Calculated properties

At the r2SCAN level, hcp Al (space group P63/mmc) shows a softest optical mode frequency at q = 0 (negative if unstable) of 160.2 cm^-1.
At the PBE level, rhombohedral AlO3Y (space group R-3c, #167) shows a softest optical mode frequency at q = 0 (negative if unstable) of 25.33 cm^-1, an average high-frequency dielectric constant of 4.238, a directionally averaged long-wavelength refractive index of 2.059 and an extraordinary minus ordinary refractive index of -0.047. As measured, AlO3Y (Pnma) has a size of the birefringence of 0.017 (single crystal, at 589 nm). As measured, AlO3Y (orthorhombic distorted perovskite (Pbnm), Pnma) has an electronic permittivity of 3.7 (single crystal, along c, 300 K, spectroscopic ellipsometry). As measured, AlO3Y (perovskite) has a refractive index of 1.94 (emission peak 347 nm).